BiNb2SbS4 (space group P-3m1) | LDA | density of states within about 0.2 eV of the Fermi level 0.245 states/eV per atom
rock salt zinc monosulfide (space group Fm-3m) | PBEsol (remark: doubtful) | density of states within about 0.2 eV of the Fermi level 0.136 states/eV per atom
CoNiGeSi (space group P2_1/m) | r2SCAN | density of states within about 0.2 eV of the Fermi level 0.348 states/eV per atom
TaNb2N3 (space group Amm2) | PBE | density of states within about 0.2 eV of the Fermi level 0.090 states/eV per atom
GeC (space group P63/mmc), started as NiAs type | GFN1-xTB (tight binding) | density of states within about 0.2 eV of the Fermi level 0.302 states/eV per atom | mean Fermi velocity 4.859 10⁵ m/s | energy relative to the P63/mmc structure 957.2 meV/atom
Ti2Ir3Pt3B2 (space group P4mm), under 3 GPa | r2SCAN+SOC | density of states within about 0.2 eV of the Fermi level 0.461 states/eV per atom
Zr5C2N3 (space group R-3m) | LDA | density of states within about 0.2 eV of the Fermi level 0.254 states/eV per atom
Ta4WC5 (space group I4/m), +1.5% uniaxial strain along [001] | PBEsol | density of states within about 0.2 eV of the Fermi level 0.357 states/eV per atom
Sn (space group R-3) | PBE | density of states within about 0.2 eV of the Fermi level 0.228 states/eV per atom
RuOs (space group Cmmm) | optB88-vdW | density of states within about 0.2 eV of the Fermi level 1.523 states/eV per atom | mean Fermi velocity 4.543 10⁵ m/s | spin polarisation near the Fermi level 9.26 % | largest spin moment on one atom 0.552 μB
ZrTa4C5 (space group R-3m), +3% biaxial strain in the (0001) plane, other dimensions held | PBEsol | density of states within about 0.2 eV of the Fermi level 0.288 states/eV per atom | energy relative to the unstrained cell 43.63 meV/atom | mean in-plane stress, positive in tension 19.87 GPa
isoferroplatinum (Pt3Fe) | SCAN (remark: not the ground state) | density of states within about 0.2 eV of the Fermi level 0.807 states/eV per atom | mean Fermi velocity 4.177 10⁵ m/s | spin polarisation near the Fermi level -17.10 % | largest spin moment on one atom 3.532 μB [measured: ordered moment = 3.3 μB (for Fe, neutron diffraction)]
TiSi2TaC4 (space group P3m1), -1.6% biaxial strain in the (11-20) plane | PBE | density of states within about 0.2 eV of the Fermi level 0.269 states/eV per atom | energy relative to the unstrained cell 7.960 meV/atom | mean in-plane stress, positive in tension -6.336 GPa
Cu3Ag3Sn2 (space group Pmm2), +2% biaxial strain in the (001) plane | PBE | density of states within about 0.2 eV of the Fermi level 0.260 states/eV per atom
AuCuSn8 (space group C222), ε_biax = -1% in the (001) plane | PBE | density of states within about 0.2 eV of the Fermi level 0.440 states/eV per atom | energy relative to the unstrained cell 2.090 meV/atom
CsHgBr3 (space group Pm-3m), at 0.5 GPa | PBE | density of states within about 0.2 eV of the Fermi level 0.144 states/eV per atom
Na2Ti2Sb2O (space group I4/mmm), +2.4% biaxial strain in (001), no Poisson relaxation | PBEsol | density of states within about 0.2 eV of the Fermi level 0.580 states/eV per atom | spin polarisation near the Fermi level -10.69 % | largest spin moment on one atom 0.202 μB
Hf3Se2Te4 (space group P3m1), at the lattice parameters of Ti3Se2Te4 | PBE+D3(BJ) | density of states within about 0.2 eV of the Fermi level 0.332 states/eV per atom
hcp technetium (space group P6_3/mmc) | r2SCAN | density of states within about 0.2 eV of the Fermi level 1.065 states/eV per atom | mean Fermi velocity 5.080 10⁵ m/s
Hg2PF (space group R3m), under 1.5 GPa | PBEsol | density of states within about 0.2 eV of the Fermi level 0.207 states/eV per atom
ZrNi (space group P-6m2), at 7.5 GPa | PBE | density of states within about 0.2 eV of the Fermi level 0.589 states/eV per atom
AgCu2Sn (space group Pm), +1.2% uniaxial strain parallel to [001] | PBE | density of states within about 0.2 eV of the Fermi level 0.257 states/eV per atom | uniaxial stress, positive in tension 0.485 GPa
NiCoAl (space group F-43m) | vdW-DF-C09 | density of states within about 0.2 eV of the Fermi level 1.568 states/eV per atom | mean Fermi velocity 1.624 10⁵ m/s | spin polarisation near the Fermi level -65.77 % | largest spin moment on one atom 0.664 μB
BiNbTe5 (space group Pm), at the lattice parameters of TaNbTe5 | PBEsol | density of states within about 0.2 eV of the Fermi level 0.738 states/eV per atom